Calculated properties

formula  space group  case  functional  theoretical energy gap [eV]  measured
Ge1 Sc2 Te4  I-4m2  -  HSE  0.7  -
Hf1 Mo2 S6  -  sheet  GGA-PBE  0.0  -
(11-20) ordered Mg0.5Zn0.5O surface  P3m1  t_film = 9.9 Å  PBE+D3(BJ)  2.1  Mg0.5Zn0.5O (alloy): band gap 4.5 eV (film, metastable solid solution)
orthorhombic tridymite (SiO2)  C2221  -  HSE06@PBE  7.4  SiO2 (phase not stated): band gap 9.2 eV
Cr1 Cs1 F4  P-62m  -  r²SCAN  2.1  -
K2Au2GeSe4  Fddd  (010) surface, 14.0 Å film  HSE06@PBE  2.2  -
Ge1 Sb2 Se2 Te2  R3m  -  PBE+D2  0.3  -
3R-MoSe2  R3m  sheet, 4 ML  LDA+SOC  0.7  MoSe2 (3-layer polytype, R3m): optical gap 1.51 eV (nanostructure, 2 layers, photoluminescence)
(100) rutile IrO2 surface  -  t_film = 11.4 Å  RPBE  0.0  bulk IrO2 (rutile, P42/mnm): band gap 0 eV (metallic, no gap)
(010) ordered Ge0.5Si0.5O2 surface  P21/c  t_film = 8.7 Å  PBE+D3  2.8  -
Pt1 Se4 Sn1  C2/m  sheet, 1L nanosheet  HSE  1.5  -
Ni3 Pt1  -  (111) film, about 8 Å thick, with manganese in place of the outermost platinum  r²SCAN  0.0  -
wolframite-type ScTaO4  P2/c  (001) surface, 5.1 Å film  GGA-PBE  2.9  -
(11-20) Al1 In1 O3 surface  R3c  t_film = 7.7 Å  r²SCAN  2.3  -
(10-10) wurtzite AlN surface  P63mc  t_film = 10.8 Å  HSE06@PBE  3.9  bulk AlN (wurtzite, P63mc): band gap 6.2 eV (300 K, direct)
(11-20) Al2 C2 Nb1 Ti3 surface  P3m1  t_film = 6.1 Å  GGA-PBE  0.0  -